1. K5AgSe3 (space group P-62m), +0.75% biaxial strain in the (0001) plane: DFT (r2SCAN) calculated smallest direct gap 1.490 eV
2. Sb₂SeTe₂, 2D sheet, +4.8% biaxial strain in its plane: PW91 ionization energy 5.4 eV
3. MoSn₂Se₆ (space group C2/m, monoclinic), on the lattice of MoSn2S6: hybrid DFT (HSE06) magnetic moment 0.2 μB per atom
4. ordered Sn₂Ge₀.₅Si₀.₅O₄ (space group P3m1, trigonal): HSE06@PBE calculated band gap 2.2 eV
5. ordered WS₀.₂₅Se₁.₇₅ (space group Cm, monoclinic), +1.5% uniaxial strain along [100]: r2SCAN+rVV10 volume 21 Å³ per atom
6. ScAlO3 (space group R3c): DFT (r2SCAN) electron effective mass 3.38 electron masses
7. ordered W₀.₇₅Mo₀.₂₅ (space group C2/m, monoclinic), R-3m order: PBE+SOC (remark: doubtful: it includes the strain energy of another functional's geometry) energy relative to the P2/m order -0.495 meV/atom
8. rock-salt ZrN (space group Fm-3m), -3% biaxial strain in the (001) plane: DFT-PBE (remark: without LO-TO splitting) highest zone-center phonon 561 cm⁻¹
9. Pt: DFT (r2SCAN) density of states within about 0.2 eV of the Fermi level 1.800 states/eV per atom, mean Fermi velocity 4.158 10⁵ m/s, Drude plasma energy (mean over directions) 8.634 eV, resistivity times mean free path, ρλ (mean over directions) 3.665 10⁻¹⁶ Ω m²; vs lab value: plasma energy 5.1 eV
10. ZnFeAlO₄ (space group Imma, orthorhombic): PBE+U lattice constant a 5.860 Å, lattice constant b 5.947 Å, lattice constant c 8.390 Å
11. IrAl5 (space group R-3c): DFT (r2SCAN) density of states within about 0.4 eV of the Fermi level 0.372 states/eV per atom
12. L12 AgAu₃ (space group Pm-3m, cubic), +0.5% biaxial strain in the (001) plane: BLYP calculated band gap 0.0 eV
13. W4S7Te (space group Cm), +1.6% uniaxial strain along [100]: PBE+D3(BJ) volume 19 Å³ per atom
14. Hf3TiSe8 (space group Pmm2): DFT-PBE formation energy -1.2 eV per atom
15. TiAl3C3 (space group P63/mmc), -1% biaxial strain in the (0001) plane: MACE-MPA-0 (machine-learned potential) volume 11 Å³ per atom
16. Al₆P₅N (space group P31m, trigonal), +2.4% biaxial strain in the (0001) plane: LAK volume 19 Å³ per atom
17. Ge3SiO8 (space group C2/m): GLLB-SC calculated smallest direct gap 3.848 eV
18. ScSbSeTe₂ (space group P2₁/m, monoclinic), -3% biaxial strain in the (001) plane: DFT-PBEsol electron effective mass 0.67 electron masses
19. Zn3Ru2 (space group P4132): SevenNet-l3i5 (machine-learned potential) formation energy -0.1 eV per atom
20. ordered BiSc₀.₅In₁.₅N₃ (space group C2, monoclinic): DFT-PBEsol electron effective mass 0.30 electron masses
21. TlSe-type TlInS₂ (space group I4/mcm, tetragonal): DFT (r2SCAN) volume 26 Å³ per atom; vs lab value: TlInS2 (P63/mmc): volume 23.43 Å³/atom (diffraction)
22. Al₂Ti (space group Fm-3m, cubic): PET-OMat-S (machine-learned potential) bulk modulus 75 GPa
23. Zr₂Ti₂CoPt (space group C2/m, monoclinic), -2% biaxial strain in the (100) plane: PET-OMat-S (machine-learned potential) energy relative to the unstrained cell 9.003 meV/atom, mean in-plane stress, positive in tension -4.293 GPa
24. reidite (ZrSiO4) (space group I41/a): HSE06@PBE calculated smallest direct gap 6.420 eV
25. ordered Si₂Ge₀.₅Sn₀.₅C (space group Cm, monoclinic): DFT-PBEsol volume 16 Å³ per atom
26. cubic PbZrO₃ (space group Pm-3m, cubic): DFT (LDA) (remark: doubtful) hole mass (harmonic mean over directions) 1.767 m_e
27. ordered In₀.₅Ga₀.₅N (space group P3m1, trigonal): vdW-DF volume 15 Å³ per atom
28. ordered Cd₀.₅Hg₀.₅S₀.₅Se₀.₅ (space group P3m1, trigonal), +1.5% uniaxial strain along [11-20], other dimensions held: DFT-PBE mean distance to the nearest neighbour 2.633 Å, shortest distance from Se to its first shell of neighbours 2.693 Å, longest distance from Se to its first shell of neighbours 2.714 Å
29. SnHf2O6 (space group C222): MACE-MPA-0 (machine-learned potential) lowest optical phonon at the zone centre (negative if imaginary) -42.51 cm⁻¹
30. MnCo (space group P4/mmm, tetragonal), -1% biaxial strain in the (110) plane: LDA (VWN) calculated band gap 0.0 eV
31. Hg3ZnCdSeTe4 (space group Cm), +2.4% biaxial strain in the (010) plane: DFT (r2SCAN) energy relative to the unstrained cell 8.284 meV/atom, mean in-plane stress, positive in tension 1.688 GPa
32. ScInN2 (space group P4/mmm), +1.12% shear strain between [100] and [001]: MACE-MPA-0 (machine-learned potential) (remark: without LO-TO splitting) highest zone-center phonon 466 cm⁻¹